DFT results

GGA-PBEsol gives Mo3Ru5 [P-6m2] a N(E) within ~0.2 eV of EF of 0.904 states/eV per atom, an arithmetic mean of the Voigt and Reuss shear moduli of 144.5 GPa, an aggregate Young's modulus Y (VRH) of 375.6 GPa, a C11 of 497.2 GPa, a C12 of 237.9 GPa and a C13 of 188.9 GPa.
PET-OMAD-S (machine-learned potential) gives Rh2O3(II)-type In2O3 a mean atomic volume of 12 Å³ per atom. When In2O3 (R-3c) is measured, the volume is 12.61 Å³/atom (diffraction).
GGA-PBEsol gives Na2LaBiSe4 [P2/m] an E_f of -1.2 eV/atom.
PET-OMat-S (machine-learned potential) predicts that BaMgPd2Zn2 [P-3m1] (+1% biaxial strain in the (11-20) plane, other dimensions held) has a strain-induced change in total energy of 1.542 meV atom⁻¹ and a mean in-plane stress σ∥ (positive = tensile) of 1.087 GPa.
r²SCAN gives Ni4InSb [C2/m] (on the lattice of Ni4AgSb) (remark: without LO-TO splitting) a highest Γ-point phonon frequency of 274 cm⁻¹.
r²SCAN predicts that SrCaAuP [F-43m] has a mass density of 5.984 g/cc, a mean nearest-neighbor separation of 3.176 angstrom, an a-axis length of 7.336 angstrom and a ⟨d⟩ from the P site to its 8 NNs of 3.176 angstrom.
r²SCAN gives Mg3NbSbO8 [R3m] a static relative permittivity of 9.
optB88-vdW gives VB3 [R-3m] a mean atomic volume of 8 Å³ per atom.
r²SCAN gives HfSn2O6 [P-31m] a static relative permittivity of 16.
HISS+SOC gives ScLiS2 [P3m1] a theoretical minimum direct energy gap of 4.342 eV.
HSE06+D3(BJ) gives CaSbS2Br [C2/m] a theoretical bandgap energy of 2.3 eV.
GGA-PBEsol predicts that YNiGa [P-6m2] has a lowest optical phonon frequency at Γ (imaginary shown as negative) of 140.6 cm⁻¹.
r²SCAN predicts that LaScRh [P4/nmm] has a N(E) within ~0.2 eV of EF of 1.116 states/eV per atom, a direction-averaged ωp of 4.056 eV, an in-plane Drude plasma frequency of 3.624 eV, a c-axis unscreened plasma energy of 4.806 eV, an orientationally averaged ρλ figure of merit of 11.14 10⁻¹⁶ Ω m² and a (ρλ)_ab of 12.69 10⁻¹⁶ Ω m².
LDA predicts that V2Sn3S7Se3 [P3m1] (remark: doubtful: it includes the strain energy of another functional's geometry) has an E_f of -0.5 eV/atom.
SevenNet-l3i5 (machine-learned potential) predicts that Hf2CO [I41/amd] (remark: without LO-TO splitting) has a highest Γ-point phonon frequency of 619 cm⁻¹.
r²SCAN gives LaAuZn2Sn [I4mm] a N(E) within ~0.2 eV of EF of 0.391 states/eV per atom, a direction-averaged ωp of 4.900 eV, an in-plane Drude plasma frequency of 4.930 eV, a c-axis unscreened plasma energy of 4.840 eV, an orientationally averaged ρλ figure of merit of 15.39 10⁻¹⁶ Ω m² and a (ρλ)_ab of 14.49 10⁻¹⁶ Ω m².